Calculated properties

Task: estimate the r2SCAN result for a (010) slab of orthorhombic TaWGe2Si2 (Amm2) (thickness t = 9.3 Å).
Answer: calculated band gap 0.00 eV

Q: What does HSE06@PBE give for hexagonal Ca3S2Se (P-6m2)?
A: The calculated band gap is 3.02 eV.

Task: estimate the r2SCAN+D3(BJ) result for monoclinic SnBeS2 (Cm).
Answer: calculated band gap 1.58 eV

Task: estimate the HSE06@PBE result for tetragonal TlInSe2.
Answer: calculated band gap 0.89 eV
Experimentally, TlInSe2 (I4/mcm) has a band gap of 1.22 eV (single crystal, 300 K, indirect).

Q: What does PW91 give for Mg5Au2Zn5 (Pm)?
A: The calculated band gap is 0.00 eV.

Q: What does HSE06@PBE give for a (010) slab of monoclinic BiSbSeTe2 (Cm) (thickness t = 4.2 Å)?
A: The calculated band gap is 1.79 eV.

Task: estimate the PBEsol result for rhombohedral LiMgZnMn3O8 (R3m).
Answer: calculated band gap 0.00 eV

Q: What does PBE0 give for monoclinic ScAlSi2O7 (C2)?
A: The calculated band gap is 7.33 eV.

Task: estimate the HSE06@PBE result for a (001) slab of monoclinic HfO2 (thickness t = 10.5 Å).
Answer: calculated band gap 6.10 eV
Experiment gives bulk HfO2 (monoclinic, P21/c) a band gap of 5.7 eV.

Q: What does LDA+U give for a (010) slab of monoclinic TaVO5 (P21/m) (thickness t = 9.3 Å)?
A: The calculated band gap is 1.23 eV.

Task: estimate the PBE+D3(BJ) result for a two-dimensional structure of rhombohedral AsSbSTe2 (R3m) (1-layer-thick film).
Answer: calculated band gap 0.83 eV

Task: estimate the PW91 result for a (11-20) slab of trigonal InGa2PAs2 (P3m1) (thickness t = 4.0 Å).
Answer: calculated band gap 1.70 eV

Task: estimate the HSE06 result for a (10-11) slab of trigonal CaMg2Sb2 (P-3m1) (thickness t = 10.6 Å).
Answer: calculated band gap 1.62 eV

Task: estimate the PBE result for a (100) slab of tetragonal CaMnBi2 (P4/nmm) (thickness t = 9.0 Å) (remark: not the ground state).
Answer: calculated band gap 0.00 eV
In the lab, bulk CaMnBi2 (P4/nmm) shows a band gap of 0 eV (a metal, no gap).

Q: What does HSE06@PBE give for a (100)-cut slab of Ga2Al2P3Cl3 (ca. 10 Å thick, in the ordered crystal's own setting)?
A: The calculated band gap is 2.07 eV.

Task: estimate the r2SCAN+D3(BJ) result for tetragonal ThOS (P4/nmm).
Answer: calculated band gap 1.53 eV
In experiments on it, the band gap is 2.22 eV (single crystal, single-crystal optical absorption).

Q: What does LDA give for monoclinic Sb3GaSe4Te2 (Cm) (remark: doubtful: the gap is so narrow that the bands may be crossed or inverted)?
A: The calculated band gap is 0.13 eV.

Q: What does PBE give for trigonal MgZnSSe (P3m1)?
A: The calculated band gap is 1.66 eV.

Q: What does PBEsol give for the (11-20) surface of In4AlP5 (R3m) (6.1 Å film)?
A: The calculated band gap is 0.57 eV.
Measurements on Al0.2In0.8P (P63mc) find a band gap of 1.8 eV (nanostructure, 300 K, broad cathodoluminescence peak assigned to the shell).

Task: estimate the optB86b-vdW result for a sheet of Ge2SSe (Pmc21) (3 layers).
Answer: calculated band gap 1.12 eV
In the lab, bulk Ge2SSe (alloy, Pnma) shows a band gap of 1.28 eV (optical absorption).

Q: What does PBE0@PBE give for a (11-20) slab of rhombohedral Zn2SSe (R3m) (thickness t = 3.9 Å)?
A: The calculated band gap is 4.44 eV.

Task: estimate the LDA result for monoclinic InGaScN3 (P21).
Answer: calculated band gap 2.21 eV

Q: What does PBE0@PBE give for a (11-20) slab of trigonal MgZnSe2 (P3m1) (thickness t = 6.1 Å)?
A: The calculated band gap is 4.20 eV.

Q: What does HSE06@PBE give for a (100) slab of rutile SnO2 (thickness t = 11.9 Å)?
A: The calculated band gap is 2.90 eV.
When bulk SnO2 (rutile, P42/mnm) is measured, the band gap is 3.5 eV.